DFT results

[HSE06 hybrid DFT] Ti2RuO6 [P42/mnm]: theoretical min. direct gap = 2.06 eV
[HSEsol] Mg5HfTa2N8 [P-1]: E_f = -1.4 eV/atom
[r2SCAN meta-GGA] orthorhombic BeSiP2 [Pna21]: density = 2.46 g/cm³, E_compound − E_competing phases = 13 meV atom⁻¹, E_coh per atom = 4.25 eV/atom
[r²SCAN+U, with HSE06's ε∞] monoclinic FeGaF5 [C2/m]: static dielectric constant κ = 8
[HSE06 hybrid DFT] tetragonal Cs2PbGe [I41/a]: theoretical band gap Eg = 1.2 eV
[r2SCAN meta-GGA] BaCuScS3 [Cmcm]: κL along the highest-κ direction at room temperature (r2SCAN, BTE) = 4.31 W m⁻¹ K⁻¹
[r2SCAN meta-GGA] tetragonal CaAg2Sc2V2SiO12 [I41/acd]: magnetic moment per atom = 0.0 μB/atom
[r²SCANh] tetragonal MgAl2SiN4 [I-42m]: magnetic moment per atom = 0.0 μB/atom
[r2SCAN meta-GGA] orthorhombic Sc3TiN4 [Cmmm]: density = 4.59 g/cm³, E_compound − E_competing phases = 3 meV atom⁻¹, E_coh per atom = 6.61 eV/atom, density of states at the Fermi level = 0.18 per eV per atom
[r²SCAN+rVV10] tetragonal Ag2ZnGeTe4 [I-4], temperature: 300: r2SCAN BTE lattice thermal conductivity along c at room temperature = 1.15 W m⁻¹ K⁻¹
[HSE06+D3] hexagonal WMoTe4 [P-6m2]: theoretical min. direct gap = 1.49 eV, theoretical band gap including spin-orbit coupling = 0.85 eV, density = 9.23 g/cm³, E_compound − E_competing phases = 33 meV atom⁻¹
[r2SCAN meta-GGA] MgPtF6 [R-3]: density = 5.65 g/cm³, E_compound − E_competing phases = -85 meV atom⁻¹, E_coh per atom = 4.01 eV/atom
[r2SCAN meta-GGA] monoclinic MgMnV(BO3)2 [P2/m]: V/N = 10 Å³ per atom
[r²SCAN+rVV10] (101)-oriented monoclinic Sc4Se3S2 surface [C2/m]: γ_surf = 0.7 J m-2
[r²SCAN+U] orthorhombic BaPb3Fe2Nb2O12 [Aem2]: G = 56 GPa, E-modulus = 147 GPa
[HSE06 hybrid DFT] Sr3ZnSi2O8 [C2/c]: theoretical min. direct gap = 6.14 eV
[HSE06 hybrid DFT] Pt2HfO6 [C2/m]: theoretical min. direct gap = 3.47 eV, density = 8.85 g/cm³
[r2SCAN meta-GGA] monoclinic K3Sr5ThF17 [Pm]: E_f = -4.0 eV/atom
[r²SCAN+rVV10] monoclinic In3Ir5S12 [Cc]: magnetic moment per atom = 0.0 μB/atom
[r²SCAN+rVV10] CdInPS [R3m]: G = 25 GPa, E-modulus = 67 GPa
[r²SCAN+rVV10] NaAcS2 [I41/amd]: magnetic moment per atom = 0.0 μB/atom
[strained cells' stresses (r²SCAN+rVV10)] monoclinic Ca4SbBr5 [C2/m]: P-wave modulus M as provided to AMSET = 41 GPa
[r2SCAN meta-GGA] monoclinic bismuth nickelate (BiNiO3) [P21/c]: largest site-resolved magnetic moment = 1.62 μ_B, energetic preference for ferromagnetism over the lowest-lying alternative ordering = -24 meV per magnetic atom [measured: BiNiO3 (P-1): ordered moment 1.76 μB (for Ni, 5 K, neutron powder diffraction)]
[r²SCAN+U] HgNiO3 [R-3]: bulk modulus B = 159 GPa
[Boltzmann equation in PET-MAD, on a structure that the potential relaxed and DFT didn't] hexagonal scandium aluminate (ScAlO3) [P63/mmc], temperature: 300: mean LTC at room temperature (phonon Boltzmann equation, machine-learned force field) = 22.10 W m⁻¹ K⁻¹, κph at room temperature along the most thermally conductive direction, from the BTE using a machine learning potential (MLP) = 25.16 W m⁻¹ K⁻¹, LTC in the most thermally resistive direction at room temperature from the phonon Boltzmann equation with MLIP force constants = 15.99 W m⁻¹ K⁻¹, ratio of κL along the most conductive direction to that along the least conductive at room temperature (Boltzmann transport, ML interatomic potential) = 1.57, mean phonon thermal conductivity κph at room temperature for isotopically pure material (Boltzmann transport, machine-learned force field) = 22.21 W m⁻¹ K⁻¹, mean relative phonon linewidth at room temperature (BTE, machine-learning potential) = 1.30 %
[r2SCAN meta-GGA] (110)-oriented triclinic SrBrF5 surface [P-1]: γ_surf = 0.2 J m-2
[r2SCAN meta-GGA] hexagonal PdBi [P63/mmc]: magnetic moment per atom = 0.0 μB/atom
[r²SCAN, quasi-harmonic to first order] hexagonal CoZn3 [P63/mmc]: mean linear thermal expansion coefficient at room temperature from r2SCAN = 17.8 10⁻⁶/K, mean αL (r²SCAN, 300–1000 K) = 18.2 10⁻⁶/K, r2SCAN-calculated mean Grüneisen constant at room temperature = 1.94, r2SCAN thermal pressure coefficient at room temperature = 6.04 MPa/K
[r2SCAN meta-GGA] rhombohedral Zr7NbW [R3]: density = 7.75 g/cm³, E_compound − E_competing phases = 105 meV atom⁻¹, E_coh per atom = 5.94 eV/atom, density of states at the Fermi level = 0.95 per eV per atom
[r²SCANh] orthorhombic bismuth stannate (Bi2Sn2O7) [P212121] (remark: without LO-TO splitting): ω_max(Γ) = 747 cm-1
[r²SCAN+U] orthorhombic MnPtO4 [P21212]: largest site-resolved magnetic moment = 2.63 μ_B, saturation magnetization = 0.00 T, energetic preference for ferromagnetism over the lowest-lying alternative ordering = -17.1 meV per magnetic atom
[r²SCAN+rVV10] monoclinic NaSr2SbS4 [Cm]: bulk modulus B = 39 GPa